## bcc Ba
optB88-vdW results
bulk modulus: 10 GPa
experiment: bulk modulus = 9.4 GPa (experimental value quoted from the phonon study of Mizuki et al. 1985)

## chalcopyrite AgInSe<sub>2</sub> (I-42d)
hybrid DFT (HSE06) results
enthalpy of formation: -0.55 eV/atom
experiment: formation enthalpy = -241.8 kJ/mol

## ordered In<sub>0.5</sub>Al<sub>0.5</sub>P (I-42d), on the r2SCAN structure
QSGW results
calculated band gap: 2.80 eV
experiment: In0.5Al0.5P (alloy, F-43m): smallest direct gap = 2.69 eV (film, 5 K)

## 2H-SnS2 (P-3m1)
vdW-DF3-opt2 results
bulk modulus: 36 GPa
experiment: bulk modulus = 27.9 GPa

## paraelectric CsH<sub>2</sub>PO<sub>4</sub>
DFT-LDA results
lattice constant a: 4.823 Å
unit-cell edge length b: 6.064 Å
length of lattice vector c: 7.887 Å
β angle: 110.99 deg
experiment: a = 7.907, b = 6.388, c = 4.888 Å (monoclinic, paraelectric room-temperature phase, 300 K, powder X-ray diffraction, on the paper's own axes)

## skutterudite CoAs<sub>3</sub>
r2SCAN-L results
remark: without LO-TO splitting
highest phonon wavenumber at q = 0 (without LO–TO splitting): 308 1/cm

## D023 HfAl<sub>3</sub>
vdW-DF2 results
lattice constant a: 4.038 Å
length of lattice vector c: 17.409 Å
experiment: a = 3.989, c = 17.156 Å (ZrAl3 type)

## cubic SrTiO3 (Pm-3m)
r2SCANh results
remark: without LO-TO splitting
highest phonon wavenumber at q = 0 (without LO–TO splitting): 542 1/cm
experiment: highest zone-centre phonon = 546.1 cm⁻¹ (cubic perovskite, single crystal, 300 K, FTIR reflectivity)

## LaIr3 (R-3m)
DFT (PBEsol) results
enthalpy of formation: -0.48 eV/atom

## MnWO4 (P2/c)
vdW-DF3-opt2, under hydrostatic pressure results
bulk modulus: 132 GPa
experiment: bulk modulus = 131 GPa (single crystal, high-pressure single-crystal diffraction of Macavei and Schulz)

## rock salt TiN (Fm-3m)
PBE+D3 results
bulk modulus: 298 GPa
experiment: bulk modulus = 292 GPa

## BaMgF4 (Cmc21)
r2SCAN0 results
average volume per atom: 14.3 A^3/atom
experiment: volume = 14.43 Å³/atom (10 K, diffraction)

## FeGa3 (P42/mnm), on the r2SCAN structure
hybrid DFT (HSE06) results
calculated direct band gap: 1.54 eV

## zinc blende BeTe, on the r2SCAN structure
r2SCAN with independent particles and r2SCAN's gap, at long wavelengths results
optical index n: 2.67
optical anisotropy Δn: 0.000
experiment: refractive index = 2.65 (at 589 nm)

## zinc blende BP
DFT (PBEsol) results
isotropic shear modulus: 163 GPa
Young's modulus of a randomly oriented polycrystal: 371 GPa
ν (polycrystalline): 0.136
stiffness matrix element C11: 346 GPa
stiffness matrix element C12: 81.1 GPa
stiffness matrix element C13: 81.1 GPa
experiment: shear modulus = 136 GPa, Young's modulus = 362 GPa (polycrystal, nanoindentation), Poisson's ratio = 0.19, C11 = 315 GPa (293 K), C12 = 83 GPa (single crystal, picosecond interferometry at room temperature)

## barium bismuth indium sulfide Ba<sub>2</sub>BiInS<sub>5</sub> (Cmc2<sub>1</sub>), on the r2SCAN+rVV10 structure
B3LYP results
calculated direct band gap: 3.06 eV

## Li2WO4 (R-3)
rVV10 results
enthalpy of formation: -2.43 eV/atom
experiment: formation enthalpy = -1604 kJ/mol (trigonal)

## FeV2O4 (Fd-3m)
AM05 results
lattice constant a: 8.294 Å
experiment: a = 8.452 Å (300 K, X-ray powder diffraction)

## yttrium boride YB<sub>6</sub> (Pm-3m)
HSEsol results
Debye temp.: 730 K
experiment: Debye temperature = 570 K (diffraction, x-ray)

## cobalt antimonide CoSb<sub>3</sub> (Im-3)
vdW-DF-cx results
lattice constant a: 9.016 Å
experiment: a = 9.039 Å (skutterudite, 298 K)

## half-Heusler MnNiSb
hybrid DFT (HSE06) results
average volume per atom: 17.4 A^3/atom
experiment: volume = 17.23 Å³/atom (diffraction)

## sodium molybdenum oxide Na<sub>2</sub>MoO<sub>4</sub> (Fd-3m)
rev-vdW-DF2 results
lattice constant a: 9.118 Å
experiment: a = 9.109 Å (298 K, diffraction)

## cubanite (CuFe<sub>2</sub>S<sub>3</sub>) (Pnma)
DFT (PBE) results
bulk modulus: 65 GPa
experiment: bulk modulus = 55.3 GPa (orthorhombic cubanite, single crystal, 300 K, single-crystal X-ray compression)

## B2 ZrCo
r2SCAN+rVV10 results
average volume per atom: 16.4 A^3/atom
experiment: volume = 16.29 Å³/atom (diffraction)

## Cs<sub>2</sub>CdGe<sub>3</sub>Se<sub>8</sub> (P2<sub>1</sub>2<sub>1</sub>2<sub>1</sub>)
DFT (r2SCAN) results
calculated band gap: 1.96 eV
experiment: band gap = 2.49 eV (orthorhombic)

## CdCl2-type FeCl<sub>2</sub>
HSE06+D3 results
remark: D3 may have made this false
average volume per atom: 21.0 A^3/atom
experiment: volume = 21.91 Å³/atom (diffraction)

## cerussite (PbCO<sub>3</sub>)
DFT-LDA results
calculated direct band gap: 3.14 eV
experiment: band gap = 4.4 eV

## ytterbium iron oxide YbFe<sub>2</sub>O<sub>4</sub> (R-3m)
revPBE+D3 results
remark: D3 may have made this false
Yb spin moment: 0.47 Bohr magnetons
Fe spin moment: 3.34 Bohr magnetons
O spin moment: 0.17 Bohr magnetons

## BaMnO3 (P63mc)
revPBE results
remark: the highest polar mode's
TO phonon frequency at Γ: 634 1/cm

## AsSeI (P2<sub>1</sub>/c)
vdW-DF3-opt2 results
remark: it relaxed far from the starting structure
lattice constant a: 8.734 Å
unit-cell edge length b: 3.914 Å
length of lattice vector c: 13.084 Å
β angle: 129.77 deg

## scheelite CaWO<sub>4</sub>
r2SCAN0 results
calculated direct band gap: 6.95 eV

## double perovskite Sr<sub>2</sub>CaWO<sub>6</sub> (P2<sub>1</sub>/c), on the r2SCAN structure
LC-ωPBE results
calculated band gap: 10.13 eV
experiment: optical gap = 3.6 eV (at room temperature, from the onset of optical absorption)